First-principles data

mBEEF predicts that YBaSe$_{2}$F (P4/mmm) has a volume of 27.5 Å³ per atom.
Experiment gives CdO (Fm-3m) a volume of 12.95 Å³/atom (diffraction). rev-vdW-DF2 gives cadmium monoxide (Fm$\bar{3}$m) a volume of 13.3 Å³ per atom.
DFT-PBEsol gives Sn$_{4}$Cu$_{2}$Ag (C2/m) a volume of 20.6 Å³ per atom.
DFT (LDA) predicts that Au$_{2}$MgF$_{12}$ (P$\bar{4}$m2) (at 1 GPa) has a volume of 13.6 Å³ per atom.
DFT (LDA) predicts that Li$_{2}$IrMg (F$\bar{4}$3m) has a volume of 14.0 Å³ per atom.
hybrid DFT (HSE06) predicts that AlInCaSe$_{4}$ (I$\bar{4}$) (+1% biaxial strain in the (100) plane) has a volume of 30.2 Å³ per atom.
r2SCAN+D3(BJ) gives CS2 (Cmce) (at 2 GPa) a volume of 21.7 Å³ per atom.
DFT-PBEsol predicts that Zr5Al2C3 (R-3m) has a volume of 16.2 Å³ per atom.
When C36H32O4 (P-1) at ambient pressure is measured, the volume is 9.74 Å³/atom (293 K, diffraction). PET-OMat-S+D3(BJ) (machine-learned potential) gives C36H32O4 (P-1) (at 3 GPa) a volume of 7.9 Å³ per atom.
vdW-DF predicts that InPtZrLi (P4/nmm) has a volume of 19.7 Å³ per atom.
DFT-PBEsol predicts that GaNiCo$_{8}$Ta$_{2}$ (P3m1) has a volume of 11.6 Å³ per atom.
DFT (LDA) gives Sn3Si3N8 (Pm) a volume of 13.0 Å³ per atom.
MS2 gives PTeSe$_{3}$ (P2$_{1}$/m) (at 6 GPa) a volume of 20.7 Å³ per atom.
When unstrained HfGeO4 (I41/a) is measured, the volume is 10.34 Å³/atom (diffraction). DFT (r2SCAN) predicts that HfGeO4 (Cmmm) (-1.2% biaxial strain in the (100) plane) has a volume of 10.7 Å³ per atom.
r2SCAN+rVV10 gives ZrS2 (P63mc) (+0.5% biaxial strain in the (0001) plane) a volume of 23.3 Å³ per atom.
HISS predicts that Nb$_{15}$Ti (Pm$\bar{3}$m) (+2.4% biaxial strain in the (110) plane) has a volume of 17.9 Å³ per atom.